Simulation summary

Within r²SCAN, wurtzite cadmium sulfide (+1% uniaxial strain along [0001]) (remark: without LO-TO splitting) is found to have a highest zone-center phonon frequency of 294 cm⁻¹. Experimentally, CdS (F-43m) has a highest zone-centre phonon of 246 cm⁻¹ (film, 4.1 nm, 100 K, in situ resonant Raman).
Within GGA-PBEsol, SnHg₃SeTe₃ in R3m is found to have a density of states within about 0.2 eV of the Fermi level of 0.339 states/eV per atom.
Within BEEF-vdW, Ti₂GeSi₃ in P4/mmm is found to have a density of states within about 0.4 eV of the Fermi level of 0.798 states/eV per atom.
Within HISS, VPd₇ in I4/mmm (+2% uniaxial strain along [110]) is found to have a volume of 14.6 Å³ per atom.
Within r²SCAN, ScZrSnN in P3̄m1 (on the lattice of ScTiSnN) is found to have a density of states within about 0.2 eV of the Fermi level of 0.303 states/eV per atom.
LaScSi in I4/mmm was studied in PET-OMAD-S (machine-learned potential), where its elastic constant C44 equals 6.99 GPa, its Poisson's ratio (Hill average) equals 0.332, its longitudinal speed of sound in a polycrystal equals 4.629 km/s, its transverse speed of sound in a polycrystal equals 2.324 km/s and its elastic Debye temperature equals 267.8 K.
TiNiCuIn in F4̄3m was studied in r²SCAN, where its density of states within about 0.2 eV of the Fermi level equals 0.484 states/eV per atom and its mean Fermi velocity equals 3.373 10⁵ m/s.
InGaAs2 in Cm (+1.5% biaxial strain in the (001) plane) was studied in HISS, where its theoretical band gap equals 0.99 eV. As measured, Ga0.5In0.5As (alloy, F-43m) has a band gap of 0.72 eV (polycrystal, 300 K, direct, n = 5e16 to 2.5e18 cm-3, photoconductivity).
Within r²SCAN, Ag₈SF₆ in R3̄ (+1.5% biaxial strain in the (10-10) plane, other dimensions held) is found to have a lowest optical phonon at the zone centre (negative if imaginary) of 31.02 cm⁻¹.
Zn₂GeSiSb₂As₂ in C2 was studied in SCAN (remark: doubtful: it includes the strain energy of another functional's geometry), where its formation energy equals -0.06 eV per atom.
Within GGA-PBEsol, Cs2SrH4 in I4/mmm (remark: without LO-TO splitting) is found to have a highest zone-center phonon frequency of 1100 cm⁻¹.
Within SevenNet-0 (machine-learned potential), Ga2Al2B3P7 in Imm2 is found to have a volume of 16.5 Å³ per atom.